crystal  space group  system  functional  result  experimental value
lithium europium indium antimonide Li4Eu2InSb  R-3m  -  r2SCAN  net magnetization 0.00 μB per atom  -
potassium strontium antimonide KSrSb  P63/mmc  -  PBE  net magnetization 0.00 μB per atom  -
titanium chloride TiCl3  Immm  -  r2SCAN+rVV10  net magnetization 0.25 μB per atom  -
beryllium aluminum phosphide Be9Al2P8  P-4  -  r2SCAN  E_form -0.39 eV atom⁻¹  -
TiNi intermetallic  P31m  -  r2SCAN  bulk elastic modulus 162 GPa  TiNi (phase not stated): bulk modulus = 140 GPa
Ni3Os2Si2O12  C2/m  -  PBE  density ρ 7.32 g/cm^3; energy above the convex hull of competing phases 232 meV/atom; atomization energy per atom 5.35 eV atom⁻¹; DOS at the Fermi level 0.64 per eV per atom  -
cesium copper chloride CsCu2Cl3  Cmcm  -  r2SCAN+rVV10  E_form -1.21 eV atom⁻¹  -
silver palladium bromide Ag2PdBr6  C2  -  r2SCAN  E_form -0.38 eV atom⁻¹  -
rubidium scandium fluoride Rb3ScF6  Fm-3m  -  PBE0  mean atomic volume 20.3 Å³/atom  -
TlInF2  C2/c  -  r2SCAN+rVV10  E_form -1.88 eV atom⁻¹  -
sodium niobium molybdenum selenide NaNbMo2Se3  P21/m  -  r2SCAN  density ρ 5.88 g/cm^3; energy above the convex hull of competing phases 94 meV/atom; atomization energy per atom 4.53 eV atom⁻¹; DOS at the Fermi level 0.33 per eV per atom  -
TiTaCo2 intermetallic  Fm-3m  -  PBE  largest local moment 1.05 μ_B; μ_0M 0.00 T; Fermi-level spin polarization magnitude 0.0 %; FM stabilisation energy against the most favourable competing order -11 meV per magnetic atom  -
Rh2Ge3S3  R-3  -  r2SCAN  net magnetization 0.00 μB per atom  -
MnFeSiO4  Pnma  -  r2SCAN+U  largest local moment 4.22 μ_B; μ_0M 0.00 T; FM stabilisation energy against the most favourable competing order -18 meV per magnetic atom  -
Al5C3N  P63mc  compare: mixture  PBEsol against the same mixture  energy above the competing phase assemblage at the GGA-PBEsol level 50 meV/atom  -
α-LiAlSiO4  R3  -  HSE06  mean atomic volume 11.3 Å³/atom  volume = 11.38 Å³/atom (diffraction)
Mn3FeB4  Pm  -  PBE  E_form -0.47 eV atom⁻¹  -
nickel beryllium silicide Ni2BeSi  Fm-3m  -  r2SCAN  mean atomic volume 9.8 Å³/atom  -
lithium iridium germanide LiIrGe4  I4/mcm  -  r2SCAN  shear modulus 85 GPa; elastic modulus 199 GPa  -
Co2(AsO4)F  I41/amd  -  r2SCAN  density ρ 4.69 g/cm^3; energy above the convex hull of competing phases 7 meV/atom; atomization energy per atom 4.56 eV atom⁻¹  -
LaNi3B2  P6/mmm  no spin  r2SCAN  mean atomic volume 11.7 Å³/atom  -
SbB2O4F  Pmn21  -  r2SCANh  net magnetization 0.00 μB per atom  -
chromium vanadium sulfide Cr2VS3  P63/mcm  -  r2SCAN  density ρ 4.36 g/cm^3; atomization energy per atom 4.42 eV atom⁻¹; DOS at the Fermi level 0.398 per eV per atom  -
barium indium oxide BaIn2O4  P21/m  -  r2SCAN  density ρ 6.22 g/cm^3; energy above the convex hull of competing phases -18 meV/atom; atomization energy per atom 4.77 eV atom⁻¹  -
AlOBr  Pmmn  -  PBE  density ρ 3.57 g/cm^3; energy above the convex hull of competing phases 52 meV/atom; atomization energy per atom 4.75 eV atom⁻¹  -
silver ruthenium oxide AgRuO3  R-3c  -  r2SCAN+rVV10  largest local moment 1.34 μ_B; μ_0M 0.00 T; FM stabilisation energy against the most favourable competing order -135 meV per magnetic atom  -
Cu3I2Cl  C2/m  -  HSE06+D3  net magnetization 0.00 μB per atom  -
lithium nickel iron oxide LiNiFe4O8  R3m  -  r2SCAN+U  net magnetization 0.50 μB per atom  -
Mn3Ti3O8  C2/m  -  r2SCAN+U  mean atomic volume 11.6 Å³/atom  -
Li2CaThSe4  Pm  -  r2SCAN  mean atomic volume 27.0 Å³/atom  -
magnesium platinum telluride MgPtTe  F-43m  -  r2SCAN+rVV10  shear modulus 29 GPa; elastic modulus 79 GPa  -
ZrTi2O2  Cmmm  -  r2SCAN  net magnetization 0.00 μB per atom  -